{"compound": "GeHfSiTi", "space_group": "Pm", "method": "DFT-r2SCAN", "lattice constant a [Å]": 5.171, "lattice constant b [Å]": 3.746, "lattice constant c [Å]": 6.784, "density [g/cm³]": 8.266, "mean distance to the nearest neighbour [Å]": 2.569, "β of the conventional cell [°]": 90.26}
{"compound": "InGaS2", "system": "sheet", "method": "HSE06@PBE", "calculated smallest direct gap [eV]": 2.902}
{"compound": "CoMnNi2Pd2Pt2", "space_group": "Pmmm", "system": "superlattice, 2/2 stacking", "method": "DFT-PBEsol", "density [g/cm³]": 13.30, "mean distance to the nearest neighbour [Å]": 2.608, "lattice constant a [Å]": 3.619, "lattice constant b [Å]": 3.774, "lattice constant c [Å]": 15.25, "mean distance from Mn to its 12 nearest neighbours [Å]": 2.656}
{"compound": "2H-tungsten diselenide", "space_group": "P63/mmc", "method": "GFN1-xTB (tight binding)", "electron effective mass [electron masses]": 0.56}
{"compound": "As2Nb2P2TaV", "space_group": "Pmm2", "system": "superlattice, 1/1 stacking", "method": "DFT-PBE", "calculated band gap [eV]": 0.00}
{"compound": "Ag3Au3InSn", "space_group": "P-6m2", "system": "superlattice, 3/3 stacking", "method": "DFT-r2SCAN", "volume [Å³ per atom]": 18.7}
{"compound": "O6ReScSr2", "space_group": "Fm-3m", "method": "AM05", "density of states within about 0.4 eV of the Fermi level [states/eV per atom]": 0.402}
{"compound": "Co2Ir2PtRu", "space_group": "Pm", "system": "superlattice, 1/1 stacking", "method": "PW91", "magnetic moment [μB per atom]": 0.50}
{"compound": "AuBi8Pd", "space_group": "C222", "method": "DFT-PBEsol", "density of states within about 0.4 eV of the Fermi level [states/eV per atom]": 0.534}
{"compound": "HfSSe", "system": "2D sheet, bilayer, 180° twist, S on top of S", "method": "PBE0@PBE", "calculated band gap [eV]": 2.13}
{"compound": "molybdenum ditelluride", "system": "2D sheet, bilayer, 180° twist, Te on top of Te", "method": "r2SCAN+rVV10", "calculated band gap [eV]": 1.15}
{"compound": "AsCoNiP", "space_group": "P-3m1", "system": "superlattice, 2/2 stacking", "method": "SevenNet-0 (machine-learned potential)", "shear modulus (Hill average) [GPa]": 31.39, "Young's modulus (Hill average) [GPa]": 88.61, "elastic constant C11 [GPa]": 236.9, "elastic constant C12 [GPa]": 193.6, "elastic constant C13 [GPa]": 126.4, "elastic constant C33 [GPa]": 184.8}
{"compound": "gallium selenide", "system": "2D sheet", "method": "PBE+D3(BJ)", "electron affinity [eV]": 3.79}
{"compound": "HfZr2MoN4", "space_group": "Cm", "method": "DFT-r2SCAN", "formation energy [eV per atom]": -1.32}
{"compound": "Co2FeMn", "space_group": "P4/mmm", "method": "DFT-PBEsol", "remark": "doubtful", "magnetic moment [μB per atom]": 0.19}
{"compound": "zirconium nitride", "space_group": "P63/mmc", "method": "RPBE", "density of states within about 0.4 eV of the Fermi level [states/eV per atom]": 0.277}
{"compound": "Y2PtAuZn2", "space_group": "P4mm", "system": "1 + 1 superlattice", "method": "PET-OMAD-S (machine-learned potential)", "bulk modulus [GPa]": 96}
{"compound": "wurtzite indium phosphide", "method": "DFT-PBE", "hole mass (harmonic mean over directions) [m_e]": 0.126, "experimental value": "InP (P63mc): hole mass 0.81 m_e (nanostructure, along c, magneto-photoluminescence up to 29 T)"}
{"compound": "Co2MnNiY2", "space_group": "Pmna", "system": "superlattice, 2/2 stacking", "method": "DFT-PBEsol", "density of states within about 0.4 eV of the Fermi level [states/eV per atom]": 1.108, "spin polarisation near the Fermi level [%]": -5.56, "largest spin moment on one atom [μB]": 1.797}
{"compound": "HfKLaO6Ti", "space_group": "Pm", "system": "superlattice, 1/1 stacking", "method": "optB88-vdW", "remark": "doubtful", "hole mass (harmonic mean over directions) [m_e]": 1.380}
{"compound": "Al2LiNaS4", "space_group": "P3m1", "system": "superlattice, 1/1 stacking", "method": "DFT-PBE", "electron effective mass [electron masses]": 0.28}
{"compound": "BiSbTe3", "system": "sheet, two layers, turned 180°, Te over Sb", "method": "PBE+D3(BJ)", "electron affinity [eV]": 4.27}
{"compound": "CoNiSi4", "space_group": "P4/mmm", "method": "DFT-PBE", "volume [Å³ per atom]": 13.0}
{"compound": "InSSeTa", "space_group": "Pmm2", "system": "superlattice, 3/3 stacking", "method": "AM05", "formation energy [eV per atom]": -0.82}
{"compound": "Ge4S4Se3Te", "space_group": "P3m1", "method": "PBE+D3(BJ)", "formation energy [eV per atom]": -0.23}
{"compound": "InGaSSe", "system": "sheet, two layers, turned 180°, S over Se", "method": "DFT (LDA)", "remark": "doubtful", "electron affinity [eV]": 4.41}
{"compound": "HfSSeTe2Zr", "space_group": "Pm", "system": "superlattice, 1/1 stacking", "method": "DFT (LDA)", "formation energy [eV per atom]": -1.25}
{"compound": "Sb2SnTe4", "system": "2D sheet, bilayer, parallel stacking, Te above subsurface Te", "method": "HSE06@PBE", "calculated smallest direct gap [eV]": 0.539}
{"compound": "GeSSe", "system": "2D sheet, parallel bilayer, Se-on-Ge stacking", "method": "PBEsol+D3(BJ)", "remark": "doubtful", "work function [eV]": 5.90}
{"compound": "BaSrTi2O6", "space_group": "P4/mmm", "system": "1 + 1 superlattice", "method": "DFT-r2SCAN", "electron effective mass [electron masses]": 0.62}
{"compound": "Sb2SeTe2", "system": "2D sheet", "method": "r2SCAN+D3(BJ)", "remark": "doubtful: it includes the strain energy of another functional's geometry", "formation energy [eV per atom]": -0.09}
{"compound": "PtS2", "system": "sheet, two layers, turned 180°, S over S", "method": "DFT-r2SCAN", "electron affinity [eV]": 4.77}